Calculated properties

Calculations on LiCdAlF6 (R-3) with r2SCAN+rVV10 yield a shear modulus G of 12 GPa and a Young's modulus of elasticity of 30 GPa.
With r2SCAN meta-GGA, we obtain for MnPdGa (P6₃/mmc, No. 194) a ρ of 8.56 g/cm^3, an energy relative to the most stable decomposition products of -31 meV per atom, an E_coh of 3.90 eV per atom and a density of states at the Fermi energy of 0.31 per eV per atom.
Experimentally, GaV4Se8 (rhombohedral distorted lacunar spinel, R3m) has a saturation moment per atom of 0.06538 μB (1.8 K, SQUID magnetometry). With DFT (PBE), we obtain for lacunar spinel GaV4Se8 (F-43m) a largest local moment of 1.17 Bohr magnetons, a magnetization of 0.22 T, an absolute value of the spin polarization at EF of 100 % and an energetic preference for ferromagnetism over the lowest-lying alternative ordering of 12 meV per magnetic atom.
Calculations on BaCoO2 (P3121) with r2SCAN+U+rVV10 yield a formation energy per atom of -2.1 eV per atom.
With r2SCAN meta-GGA, we obtain for KYMn₂O₆ (P4/mmm, No. 123) a volume per atom of 11 A^3/atom.
Calculations on Rb₂KInF₆ (Cc, No. 9) with r2SCAN meta-GGA yield a formation energy per atom of -3.0 eV per atom.
When ThOTe (PbFCl type, P4/nmm) is measured, the density is 9.72 g/cm³ (X-ray density, X-ray diffraction). With r2SCAN+rVV10, we obtain for ThOTe (thorium oxide telluride) (R3̄m, No. 166) a ρ of 8.12 g/cm^3 and an E_coh of 6.59 eV per atom.
With DFT (PBE), we obtain for ZrOs3B2 (P6/mmm) a total magnetic moment per atom of 0.0 μB per atom.
Calculations on V2O3F (Imma) with r2SCAN+U yield a formation energy per atom of -2.7 eV per atom.
Calculations on BaSrCaN₂ (P3m1, No. 156) with r2SCAN meta-GGA yield a formation energy per atom of -0.6 eV per atom.
Calculations on GeB₂O₅ (P4̄2₁m, No. 113) with DFT (PBE) yield a total magnetic moment per atom of 0.0 μB per atom.
Calculations on CaV₂O₆ (calcium metavanadate) (C2/m, No. 12) with r2SCAN meta-GGA yield a ρ of 3.10 g/cm^3, an energy relative to the most stable decomposition products of -15 meV per atom and an E_coh of 5.98 eV per atom.